1. cubic Li₆NiCl₈ (Fm3̄m): DFT-PBE (remark: doubtful: it includes the strain energy of another functional's geometry) formation energy -1.59 eV per atom
2. 6H-SiC, initially P63mc, polymorph 1: DFT-PBE formation energy -0.27 eV per atom; vs experiment: formation enthalpy = -65.2 kJ/mol, or -0.338 eV/atom (6H, 298 K)
3. orthorhombic TiSiO₄ (Cmmm): WC formation energy -2.85 eV per atom
4. orthorhombic LiInBr₄ (Cmmm): DFT-r2SCAN (remark: doubtful: it includes the strain energy of another functional's geometry) formation energy -1.35 eV per atom
5. BaCoPtAs2 (I-4m2): PW91 (remark: not the ground state; doubtful: it includes the strain energy of another functional's geometry) formation energy -0.58 eV per atom
6. β-Si₃N₄ (P6₃/m): MS2 (remark: doubtful: it includes the strain energy of another functional's geometry) formation energy -1.18 eV per atom; vs experiment: formation enthalpy = -1.226 eV/atom (powder, 298.15 K, fluorine combustion calorimetry)
7. Ti5VO10 (Amm2): DFT-PBEsol formation energy -2.93 eV per atom
8. K3NaPb8 (P3m1): PET-OMat-S (machine-learned potential) formation energy -0.15 eV per atom
9. tetragonal WTeO₆ (P4mm): DFT-PBE formation energy -1.42 eV per atom
10. trigonal B₃P₂Sb (P3m1): r²SCAN+rVV10 (remark: doubtful: it includes the strain energy of another functional's geometry) formation energy -0.07 eV per atom
11. trigonal ordered W₀.₅Mo₀.₅S₁.₅Se₀.₅ (P3m1): rev-vdW-DF2 (remark: doubtful: it includes the strain energy of another functional's geometry) formation energy -0.89 eV per atom
12. hexagonal Fe₂Si (P6₃/mmc): DFT (LDA) (remark: doubtful: it includes the strain energy of another functional's geometry) formation energy -0.29 eV per atom; vs experiment: Fe2Si (phase not stated): formation enthalpy = -77.9 kJ/mol
13. hexagonal TaC (P6₃/mmc): DFT-PBEsol formation energy -0.45 eV per atom; vs experiment: TaC (Fm-3m): formation enthalpy = -144.1 kJ/mol (compiled thermochemical value)
14. Pb2SSe (R-3m): rev-vdW-DF2 formation energy -0.62 eV per atom
15. rhombohedral TiZr₂Ge (R3̄m): revPBE (remark: not the ground state; doubtful: it includes the strain energy of another functional's geometry) formation energy -0.19 eV per atom
16. GeHf5N8 (I-4): DFT-PBE formation energy -1.21 eV per atom
17. rhombohedral InLuO₃ (R32): DFT-r2SCAN (remark: doubtful: it includes the strain energy of another functional's geometry) formation energy -2.79 eV per atom
18. orthorhombic Sr₂NiIn₂O₆ (Cmce): PBE+U formation energy -2.12 eV per atom
19. IrCo3Si4 (Pm): DFT (LDA) (remark: doubtful: it includes the strain energy of another functional's geometry) formation energy -0.66 eV per atom
20. monoclinic B₃P₂As (Cm): DFT-PBEsol formation energy -0.28 eV per atom
21. thiospinel CuTi2S4 (Fd-3m): DFT (LDA) formation energy -1.40 eV per atom
22. NiAs-type MoN: DFT (LDA) (remark: doubtful: it includes the strain energy of another functional's geometry) formation energy -0.57 eV per atom; vs experiment: MoN (phase not stated): formation enthalpy = -17 kcal/mol
23. rhombohedral BiSb₃Se₆ (R3m): PBE+D3(BJ) formation energy -0.30 eV per atom
24. CdHgS2 (P-4m2): r²SCAN+D4 formation energy -0.53 eV per atom
25. orthorhombic RuCo₄Si₁₀ (Immm): DFT-PBE formation energy -0.42 eV per atom
26. monoclinic Cu₃Mn₂SbO₆ (C2/m): PBE+U formation energy -1.52 eV per atom
27. trigonal ordered AlP₀.₂₅As₀.₃₇₅Sb₀.₃₇₅ (P3m1): MACE-MPA-0 (machine-learned potential) formation energy -0.35 eV per atom
28. ScInN2 (P4/mmm): SevenNet-0 (machine-learned potential) formation energy -0.85 eV per atom
29. rhombohedral Zr₂PtNiSn₂ (R3m): DFT-PBE formation energy -0.84 eV per atom
30. hexagonal ThRu₃Si₂ (P6/mmm): DFT-PBEsol formation energy -0.75 eV per atom
31. 15R-ZnS (R3m), initially R3m, polymorph 2: PET-OMat-S (machine-learned potential) formation energy -0.82 eV per atom; vs experiment: ZnS (sphalerite, F-43m): formation enthalpy = -205.98 kJ/mol (298.15 K)
32. trigonal SrCd₂As₂ (P3̄m1): DFT-PBE (remark: doubtful: it includes the strain energy of another functional's geometry) formation energy -0.61 eV per atom